Formula; Symmetry; System; Theory; Average volume per atom [Å^3/atom]; lab value
cubic ThNi4Ge12; Im-3; -; r²SCAN; 17.0; -
monoclinic KAlTiO4; Pc; NM calculation; r²SCAN; 17.4; -
LiCu2VO4; P-42m; -; r²SCAN; 11.1; -
rhombohedral Ca3Sn4Te7; R-3m; NM calculation; r2SCAN+rVV10; 32.3; -
Bi2Sn3Se6; C2/m; -; r2SCAN+rVV10; 28.9; -
tetragonal YCdIn2; P4/mmm; -; r²SCAN; 23.9; -
hexagonal BaThN2; P63/mmc; -; r²SCAN; 19.6; -
Bi2InPSe3; P3m1; -; rev-vdW-DF2; 28.3; -
hexagonal Zn2Mo3O8; P63mc; -; r2SCANh; 10.9; volume = 11.03 Å³/atom (293 K, diffraction)
tetragonal LiAg3; I4/mmm; -; r²SCAN; 16.6; -
tetragonal Zr3O4F4; I-42m; -; r²SCAN; 11.9; -
tetragonal LaAuBi2; P4/nmm; -; r²SCAN; 28.2; -